Computed values

Compound  Symmetry  Case  Method  Remark  Computed band-gap energy [eV]  experimental value
Cs$_{2}$SnGeCl$_{2}$Br$_{4}$  Cm, #8  2 + 2 superlattice  HSE06  doubtful: the result may owe much to the strain of another method's geometry  1.35  -
L12 TiPd3  Pm-3m  -  HSEsol  -  0.00  -
Ba2Au3Al4As  P-4m2  -  HSE06  -  0.00  -
tetragonal yttrium dicarbide  -  -  HSE06  -  0.00  band gap 0 eV (a metal, no gap)
Rb$_{2}$HfF$_{4}$Br$_{2}$  C2/m, #12  -  HSE06  -  6.26  -
Cs$_{2}$AuCuTeSe  Cm, #8  1 + 1 superlattice  HSE06  -  2.43  -
YSiGe  P6/mmm, #191  1 + 1 superlattice  HSE12s  -  0.00  -
Zn2SiGeP2Sb2  P1  1 + 1 superlattice  r2SCAN  -  0.80  -
Cs2HfF4Br2  C2/m  -  M06-SX  -  6.40  -
LaPdAl$_{2}$  Cmcm, #63  -  r²SCAN-L  -  0.00  -
CuAgC4N6  Amm2  2 + 2 superlattice  M11  -  8.97  -
CaPd$_{2}$GeSi  P4/nmm, #129  -  r2SCAN  -  0.00  -
AlN (aluminum nitride)  F$\bar{4}$3m, #216  -  DD-r²SCANH  -  5.46  band gap 5.34 eV (zincblende)
CsTlPdSe$_{2}$  Imm2, #44  -  PBEsol+DMFT  -  0.90  -
Ti$_{4}$CrWAl$_{4}$  P4/m, #83  -  OFR2  -  0.00  -
IrIn$_{4}$  Fmmm, #69  -  HSEsol  -  0.00  -
Na$_{2}$SrSeS  P3m1, #156  3 + 3 superlattice  SCAN0  -  4.42  -
ordered Cd$_{0.5}$Hg$_{0.5}$S  R3m, #160  -  PBEsol  doubtful: the gap is so narrow that the bands may be crossed or inverted  0.10  -
Zr$_{3}$Ta$_{3}$Ir$_{2}$  R32, #155  -  MS2  -  0.00  -
Sc$_{2}$Ru$_{3}$Co  R$\bar{3}$m, #166  -  PBEsol+DMFT  -  0.00  -
La$_{2}$Y$_{2}$GePTe$_{2}$  Cmmm, #65  3 + 3 superlattice  HSE06  -  0.00  -
Cu$_{3}$FeSe$_{2}$S$_{2}$  P$\bar{4}$2m, #111  2 + 2 superlattice  LDA  -  0.00  -
Cd$_{2}$Ti$_{4}$SiC  P2/m, #10  1 + 1 superlattice  LAK  -  0.00  -
Zr$_{2}$Rh  I4/mmm, #139  -  LDA  -  0.00  Zr2Rh (I4/mcm): band gap 0 eV (a metal, no gap)
ZrSeHI  -  ultrathin sheet  HSEsol  -  2.54  -
AlAg  P$\bar{3}$m1, #164  2 + 2 superlattice  HSE06  -  0.00  -
CaMgSbI  -  ultrathin sheet  HSEsol  -  2.07  -
AlB2-type titanium diboride  P6/mmm, #191  -  HSE06  -  0.00  band gap 0 eV (a metal, no gap)
Pb$_{2}$Bi$_{2}$S$_{5}$  -  ultrathin sheet  rev-vdW-DF2  -  0.93  -
Mo$_{3}$Cd  Pm$\bar{3}$n, #223  -  r²SCAN+D3(BJ)-ATM+SOC  -  0.00  -
Sc$_{2}$CuAl$_{3}$  P3m1, #156  -  r2SCAN  -  0.00  -
Zr$_{6}$GeBi$_{2}$  P$\bar{6}$, #174  -  GAM  doubtful: it relaxed to a cell whose proportions differ from the given one's by over 8%  0.00  -